Ti3Co3Si2Ge in P-6 by MACE-MPA-0 (machine-learned potential) => atomic volume 13.2 Å^3/atom
C3H3N7S3 in P-1 by r²SCAN+D3(BJ) => formation energy 0.28 eV per atom
CuGaOTe in P4/nmm by GGA-PBEsol => formation energy -0.62 eV per atom
MgVO3 in R-3, spins antiparallel between neighbouring (10-10) planes by GGA-PBEsol (remark: doubtful: the cells may be in different spin or electronic states, so their differences needn't come from the stated change) => atomic volume 9.8 Å^3/atom; vs experiment: MgVO3 (Cmmm): volume 13.88 Å³/atom (diffraction)
Hg6STe5 in P3m1 by M06-2X => theoretical band gap 2.03 eV
NbNiGe in Pnma, +1% biaxial strain parallel to (001) by r²SCAN => longest Nb bond length in the first coordination shell 3.429 Å, lattice strain Δd/d0 of the (001) planes -0.907 %
Fe6NiPtN2 in P4/mmm, P4/mmm order with 33% unlike pairs by GGA-PBEsol => D(E) averaged from about 0.4 eV below to about 0.4 eV above EF 1.028 states/eV per atom, DOS spin polarization near EF -45.15 %, maximum site-projected spin moment 2.434 Bohr magnetons, relative energy E_rel (reference: Fm-3m ordering) -3.150 meV/atom
Hg3Bi3Te5Se in Cm by HSE => formation energy -0.17 eV per atom
BaV4O6 in P4/mmm by GGA-PBEsol => D(E) averaged from about 0.4 eV below to about 0.4 eV above EF 0.421 states/eV per atom
NbMn2S6 in C2/m by rVV10 => lowest q = 0 optical phonon frequency ν_opt (minus sign if imaginary) -50.88 cm^-1
BaMnAl6 in P4/mmm by MACE-MPA-0 (machine-learned potential) => single-crystal elastic constant C44 28.24 GPa, Poisson's ratio from the Hill-averaged bulk and shear moduli 0.284, polycrystalline P-wave velocity 5.539 km s⁻¹, polycrystalline transverse sound velocity 3.042 km s⁻¹, Debye temperature ΘD from the average sound velocity 367.2 K
BaCoSe2O8 in R-3, ferromagnetic alignment by B1WC => maximum site-projected spin moment 2.683 Bohr magnetons